Calculated properties

Calculations on MnP-type FeAs (under biaxial strain of -3% in the (001) plane) with PBEsol yield an atomic volume of 12 Å3/atom. Experimentally, unstrained FeAs (Pnma) has a volume of 13.82 Å³/atom (diffraction).
Calculations on CuZnO<sub>2</sub> (P-4m2, #115) with LDA yield an atomic volume of 11 Å3/atom.
Calculations on Ag<sub>3</sub>Cu<sub>3</sub>SnSb (Pmm2, #25) (at a pressure of 8 GPa) with PBE yield an atomic volume of 16 Å3/atom.
Calculations on ZrHf<sub>2</sub>C<sub>2</sub>Si (P3m1, #156) with PBEsol yield an atomic volume of 14 Å3/atom.
Calculations on FePdNi (Imm2, #44) with PBEsol yield an atomic volume of 12 Å3/atom.
Calculations on ordered Hf<sub>0.8</sub>Zr<sub>0.2</sub>N (I4/mmm, #139) with PBEsol yield an atomic volume of 11 Å3/atom.
With SevenNet-0 (machine-learned potential), we obtain for ordered InP<sub>0.2</sub>As<sub>0.4</sub>Sb<sub>0.4</sub> (R3m, #160) an atomic volume of 32 Å3/atom.
With PBE, we obtain for TiNiSi2 (P4/mmm) (+1.5% biaxial strain in the (001) plane) an atomic volume of 13 Å3/atom.
Calculations on PbB<sub>2</sub>GeO<sub>6</sub> (R-3, #148) (under biaxial strain of -1% in the (0001) plane) with CHGNet 0.3.0 (machine-learned potential) yield an atomic volume of 11 Å3/atom.
With PET-OMAD-S (machine-learned potential), we obtain for Ti<sub>3</sub>Nb (Imm2, #44) (under biaxial strain of -2% in the (100) plane) an atomic volume of 17 Å3/atom.
Calculations on Nb6PtAl (P-4m2) with PET-OMat-S (machine-learned potential) yield an atomic volume of 18 Å3/atom.
With LDA, we obtain for Sn₂AsBr (#38) (under uniaxial strain of -3% in the [100] direction) an atomic volume of 26 Å3/atom.
Calculations on EuPb<sub>3</sub> (P4/mmm, #123) with SevenNet-l3i5 (machine-learned potential) yield an atomic volume of 31 Å3/atom. Experiment gives EuPb3 (Pm-3m) a volume of 29.74 Å³/atom (diffraction).
Calculations on CaCu5-type LaCo<sub>5</sub> (under uniaxial strain of +1% in the [1-100] direction) with MACE-MPA-0 (machine-learned potential) yield an atomic volume of 15 Å3/atom. As measured, unstrained LaCo5 (P6/mmm) has a volume of 14.96 Å³/atom (diffraction).
Calculations on YPtBi (F-43m) (+2% uniaxial strain along [111]) with optB88-vdW yield an atomic volume of 26 Å3/atom.
With EAM (force field), we obtain for PtNi2 (P-3m1) an atomic volume of 12 Å3/atom.
With PET-OMAD-S+D3(BJ) (machine-learned potential), we obtain for ordered AgGa<sub>0.5</sub>Al<sub>0.5</sub>O<sub>2</sub> (C2/m, #12) an atomic volume of 11 Å3/atom.
With r²SCAN, we obtain for TaC (P3m1, #156) (at a pressure of 6 GPa) an atomic volume of 14 Å3/atom. Experiment gives TaC (Fm-3m) at ambient pressure a volume of 11.04 Å³/atom (diffraction).
Calculations on Ag2CoAl (P3m1) (at 2.5 GPa) with CHGNet 0.3.0 (machine-learned potential) yield an atomic volume of 15 Å3/atom.
Calculations on ordered Ga<sub>0.5</sub>Al<sub>0.5</sub>As<sub>0.5</sub>P<sub>0.5</sub> (Pmm2, #25) (at a pressure of 4.5 GPa) with PET-OMat-S+D3(BJ) (machine-learned potential) yield an atomic volume of 20 Å3/atom.
With rVV10, we obtain for FeOCl (P2/c, #13) (under uniaxial strain of -1.5% in the [100] direction) an atomic volume of 16 Å3/atom. In the lab, unstrained FeOCl (Pmmn) shows a volume of 16.47 Å³/atom (diffraction).
Calculations on Sr<sub>2</sub>ZrPbO<sub>6</sub> (Pmm2, #25) (at a pressure of 6 GPa) with PET-MAD-S 1.6 (machine-learned potential) yield an atomic volume of 14 Å3/atom.
With SevenNet-l3i5 (machine-learned potential), we obtain for ordered Mg<sub>0.25</sub>Hg<sub>0.25</sub>Zn<sub>0.5</sub>S (P3m1, #156) (P3m1 atomic arrangement with 20% mixed pairs) an atomic volume of 23 Å3/atom.
Calculations on Cu with PBE yield an atomic volume of 12 Å3/atom. Experiment gives it a volume of 11.49 Å³/atom (180 K, diffraction).